Simulation summary

- monoclinic PdPt3Si4 in Cm: DFT-HSE06 density of states within about 0.4 eV of the Fermi level 0.202 states/eV per atom
- hexagonal FePdNi6 in P-6m2: EAM (force field) elastic constant C44 44.96 GPa, Poisson's ratio (Hill average) 0.325, longitudinal speed of sound in a polycrystal 4.994 km/s, transverse speed of sound in a polycrystal 2.542 km/s, elastic Debye temperature 374.6 K
- SbS3 in Cmcm: HSE06+D3(BJ) formation energy -0.09 eV/atom
- rhombohedral CdInSbSe in R3m: WC volume 31.9 Å³/atom
- tetragonal ordered PbSn0.5Si0.5P2 in I-4: DFT-HSE06 calculated band gap 0.42 eV
- rhombohedral NaNCO in R3m, -2.4% (0001) biaxial strain: DFT (LDA) calculated band gap 4.34 eV
- monoclinic C10H6Tl2F4N4 in C2/m, under 1 GPa: DD-r2SCANH calculated band gap 3.98 eV
- trigonal AgGaS2 in P3m1: B3LYP calculated smallest direct gap 2.155 eV; vs measured: AgGaS2 (chalcopyrite, I-42d): band gap 2.7 eV (298 K)
- tetragonal Bi2O2Te in I4/mmm: DFT-HSE06 lattice constant a 3.971 Å, lattice constant c 12.71 Å, density 9.568 g/cm³, mean distance to the nearest neighbour 2.550 Å, shortest distance from O to its first shell of neighbours 2.332 Å, longest distance from O to its first shell of neighbours 2.332 Å; vs measured: a = 3.98, c = 12.7 Å (tetragonal layered)
- rhombohedral MnFe2Al4 in R-3m: MS-PBEl density of states within about 0.4 eV of the Fermi level 0.617 states/eV per atom, largest spin moment on one atom 3.150 μB
- tetragonal Ti2TaAl in P4/mmm: EAM (force field) (remark: doubtful: it relaxed to a cell whose proportions differ from the given one's by over 8%) lowest optical phonon at the zone centre (negative if imaginary) 147.2 cm⁻¹
- cubic InBi in Fm-3m: DFT-PBEsol volume 29.7 Å³/atom; vs measured: InBi (P4/nmm): volume 29.88 Å³/atom (diffraction)